According to r2SCAN+rVV10, CrBrClF (space group P-1) (remark: the magnetic order is undecided) has a maximum local magnetic moment of 2.43 μB, a spontaneous magnetization of 0.42 T and an energy of the lowest non-ferromagnetic order relative to the ferromagnetic state of 0.0 meV per magnetic atom.

According to DFT-r2SCAN, ThIr (space group Cmcm, #63) has an E_surf for the lowest-energy termination of the most easily formed face of 1.09 J m-2 and a work function Φ for the most stable facet and termination of 3.90 eV.

At the HSE06 defect energies in mass action level, a 4H-SiC sample with 10^19.4 aluminum impurity atoms per cubic centimeter, grown at an anion share of 1 and a temperature of 2000 °C shows a log₁₀(p/cm⁻³) of 18.21, a log₁₀(compensating charge density/cm⁻³) of 15.25, a log₁₀(solubility/cm⁻³) of 20.08 and a supersaturation in energy terms of -0.563 eV.

According to DFT-r2SCAN, the (112) face of HfPtGe (space group Pnma, #62) has a surface energy γ of 1.70 J m-2.

At the VASP (PBEsol with hybrid band edges) level, Zn-doped GaAs (10^18.2 cm⁻³) grown at 900 °C with an anion share of 0.6 shows a log₁₀(p/cm⁻³) of 18.16, an acceptor level EA of 0.0223 eV, a log₁₀(compensating charge density/cm⁻³) of 15.52 and a supersaturation in energy terms of -0.952 eV.

At the DFT-PBE level, SmRh (space group Pm-3m) (no spin) shows an average volume per atom of 21.4 Å³/atom. In experiments on SmRh (Pm-3m), the volume is 20.78 Å³/atom (diffraction).

According to DFT-r2SCAN, CsCl-type IrGa (space group Pm-3m) (species: O2) has an exothermicity of the O2 uptake reaction of 5.78 eV per molecule and a first-step O2 uptake by mass of 9.2 %.

According to vdW-DF-cx, HfSnO3 (space group R-3) has an E_exfol of 13.4 meV/Å².